Calculated properties

* PtRhCu₆ [#123]: HSE06 theoretical band gap 0.0 eV
* CsK₂Al₃Bi₃H₃ [#146]: HSE06 theoretical band gap 1.2 eV
* RbZnSbI₆ [#149]: AM05 theoretical band gap 2.3 eV
* MgZn₄S₃Te₂ [#44], under uniaxial strain of -2% in the [100] direction: HSE06 theoretical band gap 1.8 eV
* Li₂PbS₃ [#44]: RS-DDH theoretical band gap 2.1 eV
* Ca₂LaTaO₆ [#148], +0.8% equibiaxial strain in (0001): HSE06 theoretical band gap 5.0 eV
* In₅NP₃As [#44]: HISS+SOC theoretical band gap 0.9 eV
* Mn₂AlB₂ MAB phase: PBEsol+DMFT theoretical band gap 0.0 eV; vs lab value: band gap = 0 eV (metallic, no gap)
* BeHg₂Zn₂Te₅ [#160]: PBE0-1/3 theoretical band gap 2.3 eV
* MgGa₂GeO₆ [#146], fixed MgGa₂SnO₆ cell: PBEsol theoretical band gap 2.3 eV
* CaAuO2 [C2/m], on the lattice of SrAuO2: mBJ theoretical band gap 1.9 eV
* ordered PbSe₀.₅Te₀.₅ [#25]: HSE06 theoretical band gap 0.8 eV; vs lab value: PbSe0.5Te0.5 (alloy, Fm-3m): band gap = 0.3 eV (300 K, optical gap)
* CaGa₂Se₄ [#111]: evGW0@r2SCAN theoretical band gap 2.6 eV
* In2Te [C2/m]: r2SCAN (remark: doubtful) theoretical band gap 0.0 eV
* La₂Al₂Se₃S [#8]: DD-r2SCANH theoretical band gap 0.8 eV
* Cd₄SnGeO₈ [#12], +0.5% equibiaxial strain in (010): HSE06 theoretical band gap 1.8 eV
* B3 AlP, -1% equibiaxial strain in (110): r2SCAN theoretical band gap 1.8 eV; vs lab value: unstrained AlP (zincblende, F-43m): band gap = 2.49 eV (0 K, indirect)
* Cu₂CdGeSeTe₃ [#8], -1.5% equibiaxial strain in (001): HSE06 theoretical band gap 0.7 eV
* MgHg₂ZnTe₄ [#156], applied [112̄0]–[0001] shear of +2.25%: evGW0@r2SCAN theoretical band gap 0.9 eV
* half-Heusler TiCoAs, at 16 GPa: PBEsol theoretical band gap 1.4 eV
* Y₂Sc₂Si₂N [#139]: HSE06 theoretical band gap 0.0 eV
* ordered Mg₀.₅Hg₀.₅S [#115], under uniaxial strain of -1% in the [100] direction: revM06 theoretical band gap 3.6 eV
* Ti4O2PSe [P-6m2]: TPSS theoretical band gap 0.0 eV
* LaLuSe₂F₂ [#38]: SOGGA theoretical band gap 2.4 eV